Computed values

Formula	Space group	Theory	Average volume per atom [Å³ per atom]	experimental value
Sr(N3)2	Fddd	HSE06+D3	14.7	-
NaInTe2	I4/mcm	r2SCAN	31.9	volume 31.53 Å³/atom (diffraction)
body-centered cubic K	-	vdW-DF-cx	74.2	volume 71.77 Å³/atom (66 K, diffraction)
KYbW2O8	C2/c	rev-vdW-DF2	13.1	-